lithium zinc germanate (Pmn21) | HSE06 | theoretical band-gap energy 5.04 eV
PtCrSnO6 (P42nm) | r2SCAN | K0 237 GPa
MnInHfS3 (Cmcm) | r2SCAN | K0 43 GPa
Zn(HSeO3)2·2H2O (P21/c) | r2SCAN+rVV10 | CBM effective mass 2.20 m_e
GdGa2 (P6/mmm) | r2SCAN | modulus of the gallium nuclear quadrupole coupling e²Qq/h 2.46 MHz | Ga NQR frequency ν_NQR (highest line) 1.24 MHz
CaSc4Cu5 (P4/mmm) | r2SCAN | nearest-neighbour bond length d(Sc–Cu) 2.72 Å | nearest-neighbour bond length d(Ca–Cu) 3.10 Å
Sr2Au2Pb (Cmmm) | r2SCAN | Bader volume averaged over Sr sites 19.9 Å^3 | Bader volume averaged over Au sites 30.0 Å^3 | Bader volume averaged over Pb sites 43.2 Å^3
C5H3N3O5 (Pna21) | HSE06 | theoretical lowest direct bandgap 3.52 eV | theoretical band gap with SOC 3.24 eV
moissanite-6H (silicon carbide) | r2SCAN | single-crystal elastic constant C11 523 GPa | single-crystal elastic constant C12 110 GPa | single-crystal elastic constant C13 51.7 GPa | single-crystal elastic constant C33 575 GPa | single-crystal elastic constant C44 175 GPa; vs experimental value: C11 = 500 GPa (6H, 300 K, ultrasonic resonance), C12 = 92 GPa (6H, 70 to 300 K), C13 = 50 GPa (6H, single crystal), C33 = 565 GPa (6H, single crystal), C44 = 163 GPa (6-layer polytype, single crystal, 300 K)
Mg2FePtO6 (R3) | r2SCAN+U | single-crystal elastic constant C11 292 GPa | single-crystal elastic constant C12 131 GPa | single-crystal elastic constant C13 109 GPa | single-crystal elastic constant C33 240 GPa | single-crystal elastic constant C44 76.6 GPa | single-crystal elastic constant C14 5.1 GPa
Sr2CaBi2Cu2O8 (Ccc2) | r2SCAN+rVV10 | E_f -1.95 eV/atom
HgCdZnF6 (P-31c) | r2SCAN | Hg 5d orbital occupancy per atom 9.9 | normalized first moment of the occupied Hg 5d projected density of states about the VBM -3.58 eV | Cd 4d orbital occupancy per atom 10 | normalized first moment of the occupied Cd 4d projected density of states about the VBM -5.15 eV | Zn 3d orbital occupancy per atom 10 | normalized first moment of the occupied Zn 3d projected density of states about the VBM -2.72 eV